| crystal | space group | case | functional | remark | result | experiment |
|---|---|---|---|---|---|---|
| MgCd2Zn2O5 | R3m | -2% biaxial strain in the (10-10) plane | r²SCAN | without LO-TO splitting | highest-frequency Γ mode without LO–TO splitting 642 cm-1 | - |
| KIrTe2 | P63/mmc | - | vdW-DF3-opt2 | - | volume 28.2 Å³ per atom | - |
| BaAuSn | Imm2 | - | r²SCAN | - | heat of formation -0.81 eV per atom | - |
| cubic BAs | F-43m | +2% uniaxial strain along [001], other dimensions held | TASK | - | computed direct gap E_g,dir 3.346 eV | unstrained BAs (zinc blende, F-43m): smallest direct gap = 4.12 eV (300 K, spectroscopic ellipsometry) |
| Sr3Ga2Se6 | I4/mmm | - | GGA-PBEsol | - | C33 84.11 GPa; C44 7.90 GPa; Hill-averaged Poisson ratio 0.414; longitudinal acoustic velocity (polycrystalline average) 3.450 km/s; transverse acoustic velocity v_T in polycrystalline form 1.324 km/s; elastic-constant Debye temperature T_D 149.4 K | - |
| Ta4Cr3 | P6/mmm | +3.6% uniaxial strain along [0001] | PET-OMat-S (machine-learned potential) | - | wavenumber of the lowest-lying optical phonon at the Brillouin zone centre (negative if imaginary) 81.03 cm-1 | - |
| Hf2C | P-3m1 | - | r²SCAN | - | density of electronic states g(E) within roughly 0.2 eV on either side of the Fermi level 0.615 states/eV per atom; average electron speed at the Fermi level 3.585 10⁵ m/s; Drude plasma energy ħω_p averaged over directions 4.027 eV; free-carrier plasma energy in the ab plane 4.476 eV; Drude plasma energy ħω_p along the c axis 2.930 eV; ρ × λ (directional average) 13.68 10⁻¹⁶ Ω m² | - |
| WMoRu5Cu | Amm2 | - | SevenNet-0 (machine-learned potential) | without LO-TO splitting | highest-frequency Γ mode without LO–TO splitting 227 cm-1 | - |
| CSe2 (carbon diselenide) | Cmce | at a pressure of 1.5 GPa | SCAN+rVV10 | - | volume 24.9 Å³ per atom | - |
| TiRhAg | C2/c | - | r²SCAN | - | average Ag-site bond length (12 nearest neighbors) 2.823 Å | - |
| Sc4Ga3Si5 | Cm | - | GGA-PBEsol | doubtful | energy relative to the composition-weighted average of ScSi2 and ScGa2 in their Cmcm forms 33.49 meV per atom | - |
| AuAlF6 | R-3 | constrained to the CuAlF6 lattice | PBEsol+SOC | doubtful: a missing or small moment may come from starting with too little spin, or none | density of electronic states g(E) within roughly 0.2 eV on either side of the Fermi level 1.328 states/eV per atom | - |
| hcp aluminum | - | +1.2% shear deformation between [1-100] and [0001] | GGA-PBEsol | - | density of electronic states g(E) within roughly 0.2 eV on either side of the Fermi level 0.411 states/eV per atom; average electron speed at the Fermi level 14.95 10⁵ m/s; energy relative to the unstrained structure 0.422 meV per atom; σ_shear 0.476 GPa | - |
| PbCd2STe2 | P3m1 | - | PBEsol+SOC | without LO-TO splitting | highest-frequency Γ mode without LO–TO splitting 236 cm-1 | - |
| LaHS2 | P21/m | -3% uniaxial strain along [100], other dimensions held | HSE06 | - | computed direct gap E_g,dir 3.354 eV; energy relative to the unstrained structure 5.690 meV per atom; stress along the uniaxial loading direction (positive for tension) -2.790 GPa | - |
| ordered In0.25Al0.75As | I4/mmm | - | PET-MAD-S 1.6 (machine-learned potential) | - | volume 19.5 Å³ per atom | - |
| Cs2CaMgAs2 | P-4m2 | - | mTASK | - | electron effective mass m* 0.40 m_e | - |
| Pd8Au2AlIn | P-1 | - | SG4 | - | volume 15.2 Å³ per atom | - |
| Mg2Zn3Al | R-3m | - | N12 | - | density of electronic states g(E) within roughly 0.2 eV on either side of the Fermi level 0.321 states/eV per atom | - |
| Ge5C | P3m1 | - | PET-OMat-S (machine-learned potential) | - | volume 19.9 Å³ per atom | - |
| BaCu2Al | R-3m | - | GGA-PBEsol | - | density of electronic states g(E) within roughly 0.2 eV on either side of the Fermi level 0.528 states/eV per atom; average electron speed at the Fermi level 5.532 10⁵ m/s | - |
| InHgBi2As2 | Pm | - | optPBE-vdW | - | density of electronic states g(E) within roughly 0.2 eV on either side of the Fermi level 0.449 states/eV per atom | - |
| Cu3Ni4Ge2 | P-3m1 | - | GGA-PBEsol | - | volume 11.3 Å³ per atom | - |
| Y3Ru2Au | P4/mmm | - | PET-OMAD-S (machine-learned potential) | - | C44 36.13 GPa; Hill-averaged Poisson ratio 0.337; longitudinal acoustic velocity (polycrystalline average) 4.061 km/s; transverse acoustic velocity v_T in polycrystalline form 2.012 km/s; elastic-constant Debye temperature T_D 247.5 K | - |